First-principles data

Q: What does HSE06 give for Lu₃O₃N [Cmcm, no. 63]?
A: The calculated band-gap energy is 2.8 eV.

Task: estimate the HSE06 result for the cesium sodium tantalum sulfide Cs₂NaTaS₄ [C2/c, no. 15].
Answer: calculated band-gap energy 3.9 eV

Task: estimate the HSE06 result for Ba₅Re₃O₁₅Cl [P6₃cm, no. 185].
Answer: calculated band-gap energy 4.1 eV

As measured, Ca2CdAs2 (Cmc21) has a band gap of 1.0 eV (UV/vis absorption).
Q: What does HSE06 give for the calcium cadmium arsenide Ca₂CdAs₂ [Cmc2₁, no. 36]?
A: The calculated band-gap energy is 1.6 eV.

Q: What does HSE06 give for K4NaAs2 [R-3m]?
A: The calculated band-gap energy is 0.3 eV.

Task: estimate the r2SCAN+rVV10 result for Y3SBr7 [P3m1].
Answer: calculated band-gap energy 3.6 eV

Q: What does r2SCAN+rVV10 give for the rubidium iron bromide RbFeBr₄ [I4₁/a, no. 88]?
A: The calculated band-gap energy is 1.9 eV.

Q: What does HSE06 give for Tl₂Si₂S₅ [I4̄, no. 82]?
A: The calculated band-gap energy is 3.1 eV.

Q: What does r2SCAN+U give for the manganese vanadium oxide MnV₃O₆ [P1, no. 1]?
A: The calculated band-gap energy is 0.5 eV.

Q: What does r2SCAN+rVV10 give for the cobalt zirconium tantalum telluride Co₃ZrTa₂Te₄ [P3m1, no. 156]?
A: The calculated band-gap energy is 0.4 eV.

Task: estimate the HSE06 result for the cesium tin fluoride Cs₂SnF₆ [P3̄m1, no. 164].
Answer: calculated band-gap energy 8.1 eV

Task: estimate the r2SCAN+U result for the strontium gadolinium molybdenum oxide Sr₂GdMoO₆ [P2₁/c, no. 14].
Answer: calculated band-gap energy 1.0 eV

Task: estimate the HSE06 result for the potassium silver gold selenide K₂Ag₃Au₃Se₄ [P3̄m1, no. 164].
Answer: calculated band-gap energy 2.2 eV

Task: estimate the HSE06 result for TlC₄O₂F₂ [P1̄, no. 2].
Answer: calculated band-gap energy 3.7 eV

Q: What does HSE06 give for intermetallic Ba₂AgBi [Fm3̄m, no. 225]?
A: The calculated band-gap energy is 0.3 eV.

Task: estimate the LDA result for the lithium nickel silicide LiNi₃Si [R3m, no. 160].
Answer: calculated band-gap energy 0.0 eV